Compound  Symmetry  System  Theory  Remark  Result  experiment
Hf2NbGe2  P4/mbm, No. 127  -  PET-OMat-S (machine-learned potential)  -  volume 18.2 Å³ per atom  -
Pb7SnS6Se2  C2/m, No. 12  -  GW (G0W0@r2SCAN)  -  calculated smallest direct gap 0.518 eV  -
NaCl-type cesium fluoride  -  -  PET-MAD-S 1.6 (machine-learned potential)  -  volume 27.2 Å³ per atom  volume = 27.11 Å³/atom (diffraction)
WTiS4  P-6m2, No. 187  -  r2SCAN+D3(BJ)  -  density of states within about 0.2 eV of the Fermi level 0.282 states/eV per atom; shear modulus (Hill average) 32.93 GPa; Young's modulus (Hill average) 82.64 GPa; elastic constant C11 205.6 GPa; elastic constant C12 62.89 GPa; elastic constant C13 9.53 GPa  -
Ge6SSe3Te2  P3m1  -  DFT (PBEsol)  -  volume 22.7 Å³ per atom  -
MnZn2  P4/mmm, No. 123  -  TM  not the ground state  net moment 0.97 μB per atom  -
CrFeSi2  Fm-3m, No. 225  -  PET-OMat-S (machine-learned potential)  -  energy of formation -0.23 eV per atom  -
YSb2O4Cl  P4/mmm  -  DFT (PBEsol)  -  energy of formation -2.15 eV per atom  -
Au4Ag4Sn  I4/mmm, No. 139  -  MACE-MPA-0 (machine-learned potential)  -  energy of formation -0.06 eV per atom  -
CoFe  Pnma, No. 62  -  r2SCAN meta-GGA  -  density of states within about 0.2 eV of the Fermi level 0.616 states/eV per atom; spin polarisation near the Fermi level -59.01 %; largest spin moment on one atom 2.973 μB  Fe0.5Co0.5 (B2, Pm-3m): ordered moment = 3 μB (for Fe, ordered alloy, approximate value, polarised neutron diffraction)
Cu5Co7  P3m1, No. 156  using the Rh5Co7 cell parameters  HSE06 hybrid DFT  -  density of states within about 0.4 eV of the Fermi level 0.299 states/eV per atom; spin polarisation near the Fermi level -23.39 %; largest spin moment on one atom 2.199 μB  -
La3YIn4  P4/mmm, No. 123  -  MACE-MPA-0 (machine-learned potential)  without LO-TO splitting  top optical phonon 124 cm⁻¹  -
BaIn2O4  R-3m  -  TASK  -  calculated band gap 2.20 eV  BaIn2O4 (monoclinic, P21/c): band gap = 2.8 eV (powder, diffuse reflectance)
Ta2Pt  I4/mcm, No. 140  -  DFT-LDA  -  calculated band gap 0.00 eV  -
C54 titanium digermanide  -  -  r2SCAN+rVV10  -  calculated band gap 0.00 eV  band gap = 0 eV (metallic, no gap)
ordered Ba0.5Sr0.5Tl2Se2  P2/m, No. 10  using the BaSrTl4S4 cell parameters  rVV10  -  hole mass (harmonic mean over directions) 0.289 m_e  -
ordered BeSnP1.5Sb0.5  C2, No. 5  -  r2SCAN meta-GGA  -  transverse speed of sound in a polycrystal 3.289 km/s; elastic Debye temperature 388.3 K  -
MnCo2Se4  C2/m, No. 12  -  r2SCAN meta-GGA  -  mean distance from the Mn site to its 8 nearest neighbours 2.673 Å  -
Nb2CSe2  R-3m, No. 166  initial space group R-3m  rVV10  -  density of states within about 0.2 eV of the Fermi level 0.236 states/eV per atom; shear modulus (Hill average) 37.21 GPa; Young's modulus (Hill average) 94.46 GPa; energy relative to the P-3m1 structure 2.69 meV/atom; Poisson's ratio (Hill average) 0.269  -
LuBiK2F8  P4/mmm  -  SevenNet-0 (machine-learned potential)  -  energy of formation -3.13 eV per atom  -
Ga2AlB2As5  R3m, No. 160  R3m atomic arrangement with 20% mixed pairs  r2SCAN meta-GGA  -  calculated band gap 0.46 eV  -
Co2ScO6  P-31m  -  PBEsol+DMFT  -  calculated band gap 0.00 eV  -
tetragonal bismuthyl iodide  P4/nmm, No. 129  -  rVV10  doubtful  hole mass (harmonic mean over directions) 0.636 m_e  -
Sc6AsN5  P31m, No. 157  -  DFT-LDA  doubtful: it relaxed to a cell whose proportions differ from the given one's by over 8%  energy of formation -2.03 eV per atom  -